Compound	Space group	Case	experiment	Method	Remark	Atomic volume [Å^3/atom]
Be2ScWS3O3	P1	-	-	PET-OMAD-S (machine-learned potential)	-	13.0
zinc-blende BeSe	-	-	-	r²SCAN	-	17.2
MgZn2O3	I-4m2	-	-	rSCAN	-	11.8
V2Ir3Al	P4/mmm	-	-	TM	doubtful: the cell isn't fully relaxed	13.5
RuCoPbO6	P312	at 2 GPa	-	MACE-MPA-0 (machine-learned potential)	-	12.3
CdBr3	C2	-	-	WC	-	35.1
La3Tl2Al	C2/m	-	-	HSE	-	30.2
Pb2Ge3	Imma	-	-	r²SCAN	-	30.0
In2Al2NP3	Pmm2	-	-	PET-OMAD-S (machine-learned potential)	-	19.8
Sc2Se	P63mc	-	-	HSE	-	22.5
PdNi2Ga	P4/mmm	-	-	MS-PBEl	-	12.3
Mg2Cd2SeTe3	Fmm2	-	-	PET-OMAD-S (machine-learned potential)	-	32.0
Cs2CaCl2I2	I4/mmm	-1.5% uniaxial strain along [100]	-	GGA-PBEsol	-	39.0
NaLiSrSiO4	I-4	-3% biaxial strain in the (001) plane	-	CHGNet 0.3.0+D3(BJ) (machine-learned potential)	-	11.8
Ba3Sr3P3ICl2	Cm	-2.4% biaxial strain in the (001) plane	-	GGA-PBEsol	-	32.2
InTaO4	Cmmm	-	InTaO4 (P2/c): volume = 11.98 Å³/atom (diffraction)	LDA	-	12.1